Calculated properties

- C4Cl4S3 (space group P-1): HSE06+D3(BJ) volume per atom 20.8 Å³ per atom; vs lab value: volume = 21.18 Å³/atom (180 K, diffraction)
- Ta2NbRu3 (space group P4/mmm), at 5 GPa: r2SCAN meta-GGA electronic density of states near the Fermi level (within about 0.2 eV) 0.650 states/eV per atom